{"formula": "Li2CaOS", "sg": "P4/mmm, No. 123", "xc": "HSE12s", "calculated band gap [eV]": 4.23}
{"formula": "Sr2Ta2O7", "sg": "C2/m", "case": "on the lattice of Ca2Ta2O7", "xc": "HSE03+SOC", "calculated band gap [eV]": 6.01, "expt.": "unstrained Sr2Ta2O7 (Cmcm): band gap = 4.6 eV (powder)"}
{"formula": "hexagonal cadmium telluride", "xc": "HSE06", "calculated band gap [eV]": 1.54, "expt.": "CdTe (P63mc): band gap = 1.47 eV (film, UV-Vis absorption)"}
{"formula": "CsAuZnSe2", "sg": "Cmme, No. 67", "xc": "r2SCAN+D4", "calculated band gap [eV]": 2.25}